Simulation summary

PW91 predicts that ZrSi2CGe2 in P3m1 has a near-Fermi-level density of states (DOS, window half-width ≈ 0.2 eV) of 0.467 states/eV per atom.

r2SCAN gives a nanosheet of AlIn4GaTe3Se3 (both in-plane lattice constants changed by +0.75%) (remark: doubtful) an ionisation energy of 5.67 eV.

Experiment gives LiCl (Fm-3m) a band gap of 9.4 eV. PBE0 predicts that rock-salt lithium chloride in Fm-3m has a calculated minimum direct band gap of 8.717 eV.

r2SCAN gives a sheet of NbSSe (+3% uniaxial strain in its plane, at right angles to a shortest lattice vector) (remark: doubtful) a workfunction of 5.78 eV.

PBE+U predicts that orthorhombic SrMn2Si2O7 in Cmcm has a largest on-site spin moment of 4.580 μ_B.

GFN1-xTB (tight binding) predicts that rhombohedral InAl3P2As2 in R3m (4 GPa) has a V/N of 21.5 Å^3/atom.

PBEsol predicts that monoclinic indium bismuthide in C2/m (at the lattice parameters of InSb) has a near-Fermi-level density of states (DOS, window half-width ≈ 0.2 eV) of 0.494 states/eV per atom and an average Fermi velocity of 11.93 10⁵ m/s.

r2SCAN gives a nanosheet of cadmium bromide (at the lattice parameters of HgBr2) an electron affinity of 3.90 eV.

AM05 gives hexagonal beryllium in P63/mmc (biaxial ε∥ = -1.6%, (0001) plane) (remark: doubtful) a lowest zone-center optical phonon frequency (negative if imaginary) of 495.3 1/cm.

PBEsol gives Mo2SiGe3 in Pm (+3% biaxial strain in the (001) plane) a near-Fermi-level density of states (DOS, window half-width ≈ 0.4 eV) of 0.141 states/eV per atom, a strain-induced change in total energy of 28.90 meV per atom and an average in-plane stress (tensile positive) of 9.813 GPa.

SevenNet-0 (machine-learned potential) gives orthorhombic TaNb5As2P4 in Imm2 a lowest zone-center optical phonon frequency (negative if imaginary) of 43.52 1/cm.

r2SCAN predicts that defect chalcopyrite cadmium gallium selenide in I-4 (biaxial ε∥ = +1.5%, (001) plane) has a strain-induced change in total energy of 1.493 meV per atom and an average in-plane stress (tensile positive) of 0.605 GPa.

PBEsol gives cubic lanthanum aluminate in Pm-3m (+2% biaxial (111) strain at constant perpendicular cell length) (remark: doubtful) a hole eff. mass (directional harmonic avg.) of 0.912 m_e.

PBEsol predicts that orthorhombic W2MoO9 in Cmmm has a formation energy per atom of -2.07 eV atom⁻¹.

PBEsol gives willemite-II silicon nitride (biaxial ε∥ = -2.4%, (111) plane) an average in-plane stress (tensile positive) of -15.46 GPa.

PBEsol predicts that orthorhombic InSbS4 in Cmmm (8 GPa) has a longest center-to-vertex distance in the S coordination polyhedron of 2.545 Å and a ΔV/V of -9.444 %.

PBEsol predicts that a nanosheet of HfVSe4 has a magnetization M of 0.19 μ_B/atom.

PBEsol gives orthorhombic LaYV2O6 in Pmn21 ([001]–[100] shear strain: +4.5%) an average nearest-neighbor distance ⟨dNN⟩ of 2.048 Å, a distance from vanadium to the closest atom in its first coordination shell of 1.971 Å and a longest center-to-vertex distance in the V coordination polyhedron of 2.019 Å.

PBE gives a nanosheet of indium monoselenide (in-plane uniaxial ε = -0.8%, ⊥ shortest lattice translation) an ionisation energy of 5.96 eV.

PBEsol gives monoclinic AlBN2 in Cm a distance from boron to the closest atom in its first coordination shell of 1.497 Å and a longest center-to-vertex distance in the B coordination polyhedron of 1.509 Å.

PET-OMAD-S (machine-learned potential) gives orthorhombic Ge3Si5 in Amm2 a formation energy per atom of 0.01 eV atom⁻¹.

PBE gives rhombohedral Fe3PtNi3 in R3m (biaxial ε∥ = +1.2%, (0001) plane) a strain perpendicular to the (0001) plane of -0.935 %.

rSCAN gives MgCu2-type ScAl2 a near-Fermi-level density of states (DOS, window half-width ≈ 0.2 eV) of 0.553 states/eV per atom.

r2SCAN predicts that tetragonal TiWO5 in I4mm (at the lattice parameters of SnWO5) (remark: doubtful) has an electron effective mass m* of 0.44 m_e.

vdW-DF-cx gives tetragonal SnCdO2 in P4mm (remark: doubtful: the average over energy may be far from the value at the Fermi level itself, and can even change the other way) a near-Fermi-level density of states (DOS, window half-width ≈ 0.4 eV) of 0.300 states/eV per atom.

PBE+D3(BJ) predicts that monoclinic W2S3Se in Cm has a calculated band gap of 0.87 eV.

PET-MAD-S 1.6 (machine-learned potential) gives monoclinic Al2PAs in Cm (remark: without LO-TO splitting) an ω_max(Γ) of 423 1/cm.

PBEsol predicts that a sheet of Mo2ReS3Se3 (-0.75% biaxial strain in its plane) (remark: doubtful: the average over energy may be far from the value at the Fermi level itself, and can even change the other way) has a near-Fermi-level density of states (DOS, window half-width ≈ 0.2 eV) of 0.706 states/eV per atom.

SCAN gives thortveitite-type cadmium pyroarsenate a calculated band gap of 1.97 eV.

rigid-ion Morse (force field) gives MgZnSn2O6 in R3 (remark: without LO-TO splitting) an ω_max(Γ) of 753 1/cm.

PET-MAD-S 1.6+D3(BJ) (machine-learned potential) gives rhombohedral BiSb3Se2Te4 in R3m (biaxial ε∥ = +2%, (0001) plane) a strain-induced change in total energy of 5.021 meV per atom and an average in-plane stress (tensile positive) of 1.256 GPa.

As measured, unstrained SiC (phase not stated) has a hole mass of 1 m_e. PBE predicts that 21R-SiC in R3m (+2.4% biaxial strain in the (0001) plane) has a hole eff. mass (directional harmonic avg.) of 0.504 m_e, a strain-induced change in total energy of 20.51 meV per atom and an average in-plane stress (tensile positive) of 12.51 GPa.